Simulation summary

* cubic Laves phase SrRh$_2$: DFT-PBEsol length of lattice vector a 7.623 Å, calculated density 8.801 g/cm3, avg. NN distance r$_{NN}$ 2.850 Å; vs observed: a = 7.695 Å (MgCu2 type, sintered under argon), density 8.605 g/cm³ (Cu2Mg type (C15))
* bcc wolfram: DFT-PBEsol length of lattice vector a 3.153 Å, calculated density 19.48 g/cm3, avg. NN distance r$_{NN}$ 2.731 Å, average distance between W and its 8 nearest neighbours 2.731 Å; vs observed: a = 3.165 Å (bcc, 298 K), density 19.3 g/cm³ (bulk)
* K$_4$ZnP$_2$ (R$\bar{3}$m, #166): DFT-PBEsol length of lattice vector a 5.580 Å, unit cell dimension c 25.94 Å, calculated density 2.021 g/cm3, avg. NN distance r$_{NN}$ 2.811 Å; vs observed: a = 5.664, c = 26.101 Å (diffraction)
* zinc-blende mercuric telluride, at 8 GPa: DFT-r2SCAN length of lattice vector a 6.278 Å, calculated density 8.810 g/cm3, avg. NN distance r$_{NN}$ 2.718 Å, shortest bond length from Te to its first coordination sphere 2.718 Å, maximum distance from Te to its first-shell neighbors 2.718 Å, dilatation ΔV/V -13.07 %; vs observed: HgTe (F-43m) at ambient pressure: density 8.079 g/cm³ (single crystal, 290 K); HgTe (coloradoite, cubic, F-43m) at ambient pressure: a = 6.46 Å
* InGaN$_2$ (R$\bar{3}$m, #166), +1% uniaxial strain along [0001]: DFT-PBEsol length of lattice vector a 3.128 Å, unit cell dimension c 15.58 Å, calculated density 8.020 g/cm3, avg. NN distance r$_{NN}$ 2.191 Å, shortest bond length from In to its first coordination sphere 2.297 Å, maximum distance from In to its first-shell neighbors 2.297 Å
* α-germanium monotelluride, +2% biaxial strain in the (0001) plane: DFT-r2SCAN length of lattice vector a 4.271 Å, unit cell dimension c 10.81 Å, calculated density 5.842 g/cm3, avg. NN distance r$_{NN}$ 2.844 Å, shortest bond length from Te to its first coordination sphere 2.844 Å, maximum distance from Te to its first-shell neighbors 3.295 Å; vs observed: unstrained GeTe (R3m): density 6.2 g/cm³ (approximate); unstrained GeTe (rhombohedral, R3m): a = 4.156, c = 10.663 Å (hexagonal axes)
* anti-NiAs-type niobium mononitride, +2% biaxial strain in the (0001) plane: DFT-PBEsol length of lattice vector a 3.017 Å, unit cell dimension c 5.452 Å, calculated density 8.261 g/cm3, avg. NN distance r$_{NN}$ 2.212 Å, shortest bond length from N to its first coordination sphere 2.212 Å, maximum distance from N to its first-shell neighbors 2.212 Å; vs observed: unstrained NbN (hexagonal): density 8.4 g/cm³; unstrained NbN (δ', P63/mmc): a = 2.97, c = 5.55 Å
* rock-salt CsF (Fm-3m): DFT-PBEsol length of lattice vector a 5.957 Å, calculated density 4.772 g/cm3, avg. NN distance r$_{NN}$ 2.979 Å, shortest bond length from F to its first coordination sphere 2.979 Å, maximum distance from F to its first-shell neighbors 2.979 Å; vs observed: a = 6.01 Å (rock-salt, 298 K), density 4.65 g/cm³